Calculated properties

Within the Bethe-Salpeter equation (on r2SCAN's bands), Cs6MgS4 (space group P6_3mc, hexagonal) is found to have a S1 exciton binding energy (BSE) of 0.437 eV, a ΔEST of 20.5 meV and an E(first non-dark singlet) − E(S1) of 247 meV.

CdGeAsP (space group I2_12_12_1, orthorhombic) was studied in r2SCAN, where its largest eigenvalue of κ_lat (r2SCAN, phonon BTE, T = 300 K) equals 8.66 W/(m K).

The (011) surface of NaPb4S5 (space group Immm) was studied in r2SCAN+rVV10, where its work function equals 4.99 eV.

Within HSE06, MgHgS2 (space group P-4m2, tetragonal) is found to have a calculated energy band gap of 2.12 eV.

CuAlSnSe4 (space group I-4, tetragonal) was studied in HSE06, where its calculated smallest direct band-gap energy Eg,dir equals 1.77 eV, its ρ_calc equals 4.91 g/cm3 and its signed distance to the hull of all other phases (positive above) equals 5 meV atom⁻¹.

ReAlGe (space group P4/nmm) (carriers: holes) was studied in PBEsol, with HSE06's band energies, where its acoustic-phonon contribution to the hole resistivity, to the nearest 5% equals 0.00 % and its hole DOS effective mass from the HSE06 band structure equals 0.56 m_e.

Within r2SCAN+rVV10, alpha-PbO2-type SnO2 (space group Pbcn) is found to have an atomic volume of 11.8 Å³/atom. Experimentally, SnO2 (P42/mnm) has a volume of 11.97 Å³/atom (diffraction).

TiReSi (space group P-62m, hexagonal) was studied in r2SCAN, where its ρ_calc equals 10.17 g/cm3, its signed distance to the hull of all other phases (positive above) equals -222 meV atom⁻¹, its cohesive energy of the solid equals 6.42 eV/atom and its total density of states (TDOS) at EF equals 0.21 per eV per atom.

BiAlTeO6 (space group P-31c, trigonal) was studied in DD-RSH-CAM with spin-orbit coupling, where its calculated energy band gap equals 4.25 eV.

Within r2SCAN, NaC10NF14 (space group P-1, triclinic) is found to have a ρ_calc of 2.24 g/cm3, a signed distance to the hull of all other phases (positive above) of 274 meV atom⁻¹ and a cohesive energy of the solid of 4.84 eV/atom.

Within r2SCAN, a SrCdF4(101) slab (space group I4_1/a, tetragonal) is found to have a surface energy σ of 0.65 J m⁻².

HfSiS (space group P4/nmm, tetragonal) was studied in r2SCAN+rVV10, where its calculated energy band gap equals 0.00 eV. Experiment gives HfSiS (P4/nmm) a band gap of 0 eV (PbFCl-type tetragonal, metallic, no gap).